Q: What does GGA-PBEsol give for ScPb2PSe6 in Fm-3m?
A: The density of states within about 0.2 eV of the Fermi level is 0.577 states/eV per atom.

Experiment gives Co1 Ni3 (Fm-3m) a saturation moment per atom of 0.9 μB (extrapolated to 0 K and infinite field, magnetic induction).
Q: What does GGA-PBEsol give for Co1 Ni3 in R-3m, rhombohedral?
A: The magnetic moment is 0.88 μB/atom.

Task: estimate the r²SCAN+D3(BJ) result for I3 P3 Zr2 in Pm, monoclinic.
Answer: density of states within about 0.2 eV of the Fermi level 0.192 states/eV per atom

Task: estimate the GGA-PBEsol result for Hf1 Pb2 S6 Sn1 in Amm2, orthorhombic.
Answer: formation energy -0.64 eV/atom

Q: What does GGA-PBE give for Li1 Na1 Nb1 O6 Ta1 in C2, monoclinic (uniaxially strained by -1% along [001])?
A: The lattice constant a is 5.178 Å, the lattice constant b is 9.755 Å, the lattice constant c is 5.320 Å, the density is 5.006 g/cm³, the mean distance to the nearest neighbour is 2.002 Å and the shortest distance from Ta to its first shell of neighbours is 1.961 Å.

Q: What does GGA-PBEsol give for C3 Si3 Sn2 in R3m, rhombohedral?
A: The density of states within about 0.2 eV of the Fermi level is 0.238 states/eV per atom.

Q: What does r²SCAN give for Mg2 O3 Zn1 in P63mc, hexagonal?
A: The formation energy is -2.51 eV/atom.

Q: What does PET-OMat-S (machine-learned potential) give for Cd3 Pb1 Te4 in Amm2, orthorhombic (remark: without LO-TO splitting)?
A: The highest zone-center phonon is 128 cm-1.

Task: estimate the PET-OMAD-S (machine-learned potential) result for ordered Sn0.125Ge0.75Si0.125 in R3m, rhombohedral (-1% (11-20) biaxial strain).
Answer: volume 23.5 Å³/atom

Q: What does GGA-PBE give for LuS in P63/mmc?
A: The bulk modulus is 100 GPa.

Task: estimate the r²SCAN result for F8 Na3 Pa1 in I4/mmm, tetragonal (uniaxially strained by +1.2% along [001]).
Answer: static dielectric constant 6.2

In experiments on unstrained PbTiO3 (P4mm), a = 3.896 Å (perovskite cell, c/a 1.063) and the density is 7.94 g/cm³.
Q: What does GGA-PBEsol give for tetragonal perovskite PbTiO3 (+1.5% (001) biaxial strain)?
A: The lattice constant a is 3.933 Å, the lattice constant c is 4.066 Å, the density is 8.001 g/cm³, the mean distance to the nearest neighbour is 2.012 Å, the shortest distance from O to its first shell of neighbours is 1.785 Å and the longest distance from O to its first shell of neighbours is 1.988 Å.

Experiment gives unstrained Sr2OI2 (Ibam) a volume of 31.09 Å³/atom (173 K, diffraction).
Task: estimate the GGA-PBE result for Sr2OI2 in Ibam (+1% biaxial strain in the (100) plane).
Answer: volume 33.1 Å³/atom

Measurements on Si3N4 (P63/m) at ambient pressure find a volume of 10.39 Å³/atom (200 K, diffraction).
Q: What does PET-MAD-S 1.6 (machine-learned potential) give for willemite-II Si3N4 (at 10 GPa)?
A: The volume is 9.2 Å³/atom.

Q: What does GGA-PBEsol give for Ge1 O6 Si2 in C222, orthorhombic (uniaxially strained by +1.5% along [001])?
A: The energy relative to the unstrained cell is 0.685 meV/atom and the uniaxial stress, positive in tension is 1.045 GPa.

Q: What does GGA-PBEsol give for C1 Cr1 Nb1 Si1 in P4/mmm, tetragonal?
A: The magnetic moment is 0.41 μB/atom.

Q: What does PET-OMAD-S+D3(BJ) (machine-learned potential) give for Cu4 O1 S1 in P-43m, cubic (uniaxially strained by -1% along [111])?
A: The energy relative to the unstrained cell is -0.206 meV/atom and the uniaxial stress, positive in tension is 0.354 GPa.

Q: What does GGA-PBEsol give for As5 In6 P1 in P3m1, trigonal?
A: The density is 5.449 g/cm³, the mean distance to the nearest neighbour is 2.614 Å, the lattice constant a is 4.284 Å, the lattice constant c is 20.98 Å and the mean distance from the In site to its 4 nearest neighbours is 2.624 Å.

Q: What does GGA-PBEsol give for Al4PAs3 in Cm (on the lattice of Ga4PAs3)?
A: The lowest optical phonon at the zone centre (negative if imaginary) is 69.05 cm⁻¹.

Q: What does r²SCAN give for Ta1 Ti1 in P-3m1, trigonal?
A: The density of states within about 0.2 eV of the Fermi level is 1.333 states/eV per atom and the mean Fermi velocity is 3.039 10⁵ m/s.

Task: estimate the GGA-PBEsol result for a sheet of NbWSe3S.
Answer: lattice constant a 6.637 Å, lattice constant b 11.53 Å, mean distance to the nearest neighbour 2.481 Å and height between the outermost atoms 3.394 Å

Experiment gives W0.5Mo0.5S2 (alloy, P63/mmc) a smallest direct gap of 1.92 eV (80 K, reflectance).
Task: estimate the HSE result for ordered W0.5Mo0.5S2 in P-3m1, trigonal.
Answer: calculated smallest direct gap 1.951 eV

Q: What does GGA-PBE give for NaBiO3 in R3c (remark: doubtful)?
A: The hole mass (harmonic mean over directions) is 6.909 m_e.

As measured, KCl (Fm-3m) has a bulk modulus of 18 GPa (298 K).
Q: What does SevenNet-0 (machine-learned potential) give for rock-salt KCl in Fm-3m?
A: The bulk modulus is 13 GPa.